Calculated properties

1. ordered Cu₂Sb₀.₂₅As₀.₇₅ [Amm2], -1% biaxial strain in the (010) plane: DFT-r2SCAN lattice constant a 3.783 Å, lattice constant b 7.777 Å, lattice constant c 11.75 Å, density 8.210 g/cm³, mean distance to the nearest neighbour 2.472 Å, shortest distance from Cu to its first shell of neighbours 2.432 Å
2. ordered W₀.₅Mo₀.₅S₂ [P6̄m2], at 4 GPa: PBE+D3(BJ) lattice constant a 3.118 Å, lattice constant c 11.65 Å, density 6.907 g/cm³, mean distance to the nearest neighbour 2.391 Å, shortest distance from W to its first shell of neighbours 2.395 Å, longest distance from W to its first shell of neighbours 2.395 Å
3. Mn₃TlO₄ [Fm3̄m]: PBE+U lattice constant a 9.684 Å
4. ε-FeSi [P213], -1.5% uniaxial strain along [111]: DFT-PBEsol lattice constant a 4.394 Å, density 6.572 g/cm³, mean distance to the nearest neighbour 2.256 Å, shortest distance from Fe to its first shell of neighbours 2.236 Å, longest distance from Fe to its first shell of neighbours 2.715 Å, mean transverse strain 0.345 % [expt.: unstrained FeSi (cubic, P213): a = 4.489 Å, density 6.1 g/cm³ (298 K)]
5. W₄ZrN₅ [I4/m], at 3 GPa: DFT-PBEsol lattice constant a 6.893 Å, lattice constant c 4.406 Å, density 14.22 g/cm³, mean distance to the nearest neighbour 2.091 Å, mean distance from the Zr site to its 6 nearest neighbours 2.184 Å
6. TaGeSi [P3₂12]: DFT-r2SCAN lattice constant a 4.876 Å, lattice constant c 6.652 Å, density 10.24 g/cm³, mean distance to the nearest neighbour 2.613 Å
7. ordered Ge₀.₅Si₀.₅O₂ [P2₁], +3% uniaxial strain along [100]: DFT-PBE lattice constant a 5.232 Å, lattice constant b 5.115 Å, lattice constant c 7.128 Å, density 2.868 g/cm³, mean distance to the nearest neighbour 1.673 Å, shortest distance from O to its first shell of neighbours 1.624 Å
8. SrVBi2 [I4/mmm], -1% biaxial strain in the (001) plane: DFT-PBEsol lattice constant a 4.500 Å, lattice constant c 22.67 Å, density 8.050 g/cm³, mean distance to the nearest neighbour 3.062 Å, shortest distance from Bi to its first shell of neighbours 2.807 Å, longest distance from Bi to its first shell of neighbours 3.480 Å
9. La₃Co₃Sb₄ [I4̄3d]: DFT-PBE lattice constant a 9.781 Å
10. Bi₂MnFeO₆ [R3], +3% biaxial strain in the (0001) plane: DFT-PBEsol lattice constant a 5.656 Å, lattice constant c 12.92 Å, density 8.697 g/cm³, mean distance to the nearest neighbour 2.041 Å, shortest distance from O to its first shell of neighbours 1.942 Å, longest distance from O to its first shell of neighbours 2.111 Å
11. Bi2SbSe3 [P-3m1]: DFT-r2SCAN lattice constant a 4.544 Å, lattice constant c 9.161 Å, density 7.873 g/cm³, mean distance to the nearest neighbour 3.025 Å
12. Li₂HfO₃ [C2/m], +2% biaxial strain in the (001) plane: DFT (LDA) lattice constant a 9.528 Å, lattice constant b 4.206 Å, lattice constant c 3.129 Å, density 6.367 g/cm³, mean distance to the nearest neighbour 1.983 Å, shortest distance from O to its first shell of neighbours 1.933 Å [expt.: unstrained Li2HfO3 (Cc): density 6.54 g/cm³ (directly measured, not X-ray density)]
13. SnGe [R3m], -1.6% biaxial strain in the (0001) plane: DFT-PBEsol lattice constant a 4.248 Å, lattice constant c 53.84 Å, density 5.663 g/cm³, mean distance to the nearest neighbour 2.579 Å, shortest distance from Ge to its first shell of neighbours 2.458 Å, longest distance from Ge to its first shell of neighbours 2.656 Å
14. Mg₂ZnO₃ [Pmmm], at 4.5 GPa: DFT-PBEsol lattice constant a 2.971 Å, lattice constant b 4.194 Å, lattice constant c 8.903 Å, density 4.850 g/cm³, mean distance to the nearest neighbour 2.090 Å, shortest distance from O to its first shell of neighbours 2.070 Å
15. Na2AuP [Cmcm], -0.5% uniaxial strain along [001]: DFT-PBE lattice constant a 8.749 Å, lattice constant b 6.804 Å, lattice constant c 5.935 Å, density 5.150 g/cm³, mean distance to the nearest neighbour 2.674 Å, shortest distance from P to its first shell of neighbours 2.409 Å
16. Cd2ZnF6 [Immm], at 3 GPa: rev-vdW-DF2 lattice constant a 3.761 Å, lattice constant b 5.284 Å, lattice constant c 11.02 Å, density 6.132 g/cm³, mean distance to the nearest neighbour 2.213 Å, shortest distance from F to its first shell of neighbours 2.166 Å
17. ordered W₀.₅Mo₀.₅O₃ [Pmma]: DFT-PBE lattice constant a 7.539 Å, lattice constant b 7.538 Å, lattice constant c 4.067 Å, density 5.399 g/cm³, mean distance to the nearest neighbour 1.822 Å, shortest distance from O to its first shell of neighbours 1.715 Å
18. ordered Ga₀.₈₇₅Al₀.₁₂₅N [Cm]: DFT-PBE lattice constant a 10.44 Å, lattice constant b 6.413 Å, lattice constant c 5.554 Å, density 5.601 g/cm³, mean distance to the nearest neighbour 1.946 Å, β of the conventional cell 90.01 °
19. Pb₂ZnCl₆ [I4/mmm]: rVV10 lattice constant a 4.844 Å, lattice constant c 18.71 Å, density 5.239 g/cm³, mean distance to the nearest neighbour 2.680 Å
20. InAs: DFT (LDA) lattice constant a 6.027 Å, density 5.756 g/cm³, mean distance to the nearest neighbour 2.610 Å, shortest distance from In to its first shell of neighbours 2.610 Å, longest distance from In to its first shell of neighbours 2.610 Å [expt.: a = 6.058 Å (zincblende, 300 K), density 5.667 g/cm³ (cubic, 300 K)]
21. Y₂MoN₂O₂ [P6̄m2]: DFT-PBEsol lattice constant a 3.351 Å, lattice constant c 9.603 Å, density 5.937 g/cm³, mean distance to the nearest neighbour 2.152 Å
22. ilmenite (TiFeO₃): DFT-PBE lattice constant a 5.084 Å, lattice constant c 14.10 Å, density 4.790 g/cm³, mean distance to the nearest neighbour 1.935 Å, shortest distance from O to its first shell of neighbours 1.903 Å, longest distance from O to its first shell of neighbours 2.162 Å [expt.: a = 5.088, c = 14.073 Å (ilmenite, 298 K), density 4.7 g/cm³ (ilmenite)]
23. YAl₃O₆ [R3], +0.8% uniaxial strain along [0001]: DFT-r2SCAN lattice constant a 5.012 Å, lattice constant c 13.29 Å, density 4.582 g/cm³, mean distance to the nearest neighbour 1.904 Å, shortest distance from Al to its first shell of neighbours 1.851 Å, longest distance from Al to its first shell of neighbours 1.979 Å
24. Sc₄CdPb [P6̄m2], +3% uniaxial strain along [1-100]: DFT-PBEsol lattice constant a 5.102 Å, lattice constant c 6.177 Å, density 6.104 g/cm³, mean distance to the nearest neighbour 2.954 Å, shortest distance from Pb to its first shell of neighbours 2.897 Å, longest distance from Pb to its first shell of neighbours 3.404 Å
25. PbSnSSe [P4/mmm], -1% uniaxial strain along [110]: DFT (LDA) lattice constant a 4.137 Å, lattice constant c 5.899 Å, density 7.185 g/cm³, mean distance to the nearest neighbour 2.910 Å, shortest distance from Pb to its first shell of neighbours 2.910 Å, longest distance from Pb to its first shell of neighbours 2.950 Å
26. TiSnS4 [P-3m1], +0.8% biaxial strain in the (0001) plane: PBE+D3(BJ) lattice constant a 3.559 Å, lattice constant c 11.26 Å, density 3.962 g/cm³, mean distance to the nearest neighbour 2.504 Å, shortest distance from Ti to its first shell of neighbours 2.457 Å, longest distance from Ti to its first shell of neighbours 2.457 Å
27. GeSc2SeTe3 [Imm2], +1.5% uniaxial strain along [001]: DFT-PBEsol lattice constant a 5.701 Å, lattice constant b 5.793 Å, lattice constant c 11.39 Å, density 5.511 g/cm³, mean distance to the nearest neighbour 2.756 Å, shortest distance from Ge to its first shell of neighbours 2.573 Å
28. Rb₂AgSb [Cmcm], +0.8% biaxial strain in the (100) plane: DFT-PBEsol lattice constant a 10.87 Å, lattice constant b 8.394 Å, lattice constant c 6.496 Å, density 4.487 g/cm³, mean distance to the nearest neighbour 3.185 Å, shortest distance from Ag to its first shell of neighbours 2.679 Å
29. InGaAl6N8 [Pm], -2.4% uniaxial strain along [010]: DFT-PBEsol lattice constant a 5.539 Å, lattice constant b 3.089 Å, lattice constant c 10.29 Å, density 4.322 g/cm³, mean distance to the nearest neighbour 1.899 Å, shortest distance from N to its first shell of neighbours 1.833 Å
30. ordered NaReAs₀.₅P₀.₅ [P4mm], -1.5% biaxial strain in the (001) plane: DFT-PBE lattice constant a 3.907 Å, lattice constant c 7.288 Å, density 7.826 g/cm³, mean distance to the nearest neighbour 2.625 Å, shortest distance from As to its first shell of neighbours 2.543 Å, longest distance from As to its first shell of neighbours 2.543 Å
31. Ni₂Al [P3̄m1], -1% biaxial strain in the (11-20) plane: DFT (LDA) lattice constant a 3.916 Å, lattice constant c 4.810 Å, density 7.442 g/cm³, mean distance to the nearest neighbour 2.354 Å, shortest distance from Ni to its first shell of neighbours 2.328 Å, longest distance from Ni to its first shell of neighbours 2.908 Å
32. MnP-type NiSi [Pnma]: DFT-PBE lattice constant a 5.197 Å, lattice constant b 3.341 Å, lattice constant c 5.631 Å, density 5.896 g/cm³, mean distance to the nearest neighbour 2.288 Å, shortest distance from Ni to its first shell of neighbours 2.288 Å [expt.: a = 5.182, b = 3.334, c = 5.619 Å (powder X-ray diffraction, on the paper's own axes), density 5.99 g/cm³]